We ran r²SCAN on trigonal PbAs₂O₆ (space group P3̄1m, #162) and found that its calculated minimum vertical band gap is 3.105 eV.

When NiRu2Al (space group F-43m) is calculated with PET-OMat-S (machine-learned potential), the average volume per atom is 13.3 Å^3/atom.

We ran PBE+D3(BJ) on wurtzite SiC ((0001) biaxial strain, ε∥ = +1.6%, ε⊥ = 0) and found that its ΔE vs. the undeformed cell is 9.948 meV per atom and its mean biaxial stress (tension positive) is 9.166 GPa.

We ran rev-vdW-DF2 on cubic RuNbSi (space group F4̄3m, #216) and found that its electronic density of states near the Fermi level (within about 0.2 eV) is 1.225 states/eV per atom and its mean magnitude of the group velocity on the Fermi surface is 3.192 10⁵ m/s.

When tetragonal SnSi₅ (space group I4̄m2, #119) ((001) biaxial strain, ε = +3%) is calculated with PET-MAD-S 1.6 (machine-learned potential), the average volume per atom is 23.1 Å^3/atom.

When body-centered cubic Na (pressurized to 8 GPa) is calculated with PW91, the electronic density of states near the Fermi level (within about 0.2 eV) is 0.359 states/eV per atom, the mean magnitude of the group velocity on the Fermi surface is 11.75 10⁵ m/s, the ħω_p (directional average) is 7.336 eV and the product of resistivity and electron mean free path, averaged over directions is 10.45 10⁻¹⁶ Ω m². As measured, Na (Im-3m) at ambient pressure has a plasma energy of 5.7 eV (by fitting optical data).

When rock salt ZrC (space group Fm3̄m, #225) is calculated with GGA-PBEsol, the unit cell dimension a is 4.669 Å, the mass density is 6.736 g/cm3, the average nearest-neighbour interatomic distance is 2.335 Å and the mean separation ⟨d⟩ between zirconium and its 6 closest neighbors is 2.335 Å. In the lab, ZrC (Fm-3m) shows a = 4.698 Å (cubic) and a density of 6.46 g/cm³ (B1, directly measured density).

When cubic Zn₃Hf (space group Fm3̄m, #225) is calculated with PET-OMat-S (machine-learned potential) (remark: without LO-TO splitting), the ω_max(Γ) is 175 1/cm.

When trigonal Al₂In₂P₃As (space group P3m1, #156) is calculated with PET-OMat-S (machine-learned potential), the average volume per atom is 24.2 Å^3/atom.

We ran AM05 on TaNbN (space group P3m1) and found that its E_form is -1.04 eV/atom.

We ran PW91 on MgCd2Se3 (space group P3m1) and found that its calculated band gap is 1.07 eV.

When bcc Ba (pressurized to 6 GPa) is calculated with PBEsol+SOC (remark: doubtful), the mean magnitude of the group velocity on the Fermi surface is 4.554 10⁵ m/s.

When ScCu2Si2 (space group I4/mmm) is calculated with GGA-PBEsol, the average volume per atom is 14.3 Å^3/atom.

When tetragonal ordered CuI₀.₅Cl₀.₅ (space group P4̄m2, #115) is calculated with GGA-PBE, the hole eff. mass (directional harmonic avg.) is 0.588 m_0.

We ran GGA-PBEsol on B32 AlLi (uniaxially strained by +1.5% along [111]) and found that its electrical resistivity at 300 K is 33.6 μΩ·cm. Measurements on unstrained AlLi (Fd-3m) find a resistivity of 21 μΩ cm (295 K).

When HfNi2 (space group Fd-3m) (on the lattice of HfW2) is calculated with WC (remark: doubtful), the electronic density of states near the Fermi level (within about 0.2 eV) is 0.731 states/eV per atom.

We ran GGA-PBE on trigonal Ga₂BP₃ (space group P3m1, #156) and found that its shear sound speed (polycrystalline) is 3.974 km s⁻¹ and its Debye temperature derived from elastic moduli is 499.8 K.

We ran GGA-PBE on cubic AlAs (space group F4̄3m, #216) (lattice fixed to that of AlP) and found that its calculated band gap is 1.37 eV. Measurements on unstrained AlAs (cubic, F-43m) find a band gap of 2.16 eV (indirect).

When NaCl-type LiI is calculated with GGA-PBEsol, the Poisson's ratio (Voigt–Reuss–Hill average) is 0.228, the aggregate compressional wave velocity VP is 3.146 km s⁻¹, the shear sound speed (polycrystalline) is 1.866 km s⁻¹ and the Debye temperature derived from elastic moduli is 208.5 K. Measurements on it find a Poisson's ratio of 0.264 (single crystal, 300 K), a longitudinal speed of sound of 2.844 km/s (NaCl structure, polycrystal, derived from elastic constants and density, VRH average), a transverse speed of sound of 1.609 km/s (NaCl structure, polycrystal, derived from elastic constants and density, VRH average) and a Debye temperature of 178 K (rocksalt, from elastic constants, low-temperature limit).

We ran GGA-PBEsol on tetragonal NbGeSb (space group P4/nmm, #129) and found that its average volume per atom is 18.7 Å^3/atom.

We ran GGA-PBEsol on Zn2STe (space group P-4m2) (remark: without LO-TO splitting) and found that its ω_max(Γ) is 264 1/cm.

We ran GGA-PBE on breithauptite (NiSb) (space group P6₃/mmc, #194) and found that its electronic density of states near the Fermi level (within about 0.2 eV) is 0.542 states/eV per atom and its mean magnitude of the group velocity on the Fermi surface is 5.938 10⁵ m/s.

When fluorite CdF₂ is calculated with GGA-PBEsol, the hole eff. mass (directional harmonic avg.) is 2.744 m_0, the arithmetic mean of the Voigt and Reuss shear moduli is 31.70 GPa, the Hill Young's modulus EH is 86.75 GPa, the elastic stiffness constant C11 is 182.2 GPa and the elastic stiffness constant C12 is 73.41 GPa. In experiments on CdF2 (Fm-3m), the shear modulus is 33 GPa, the C11 is 186 GPa (fluorite, single crystal, 300 K, ultrasonic) and the C12 is 66.7 GPa.

When trigonal AlBaGeH (space group P3m1, #156) (pressurized to 8 GPa) is calculated with HSE, the calculated minimum vertical band gap is 1.793 eV.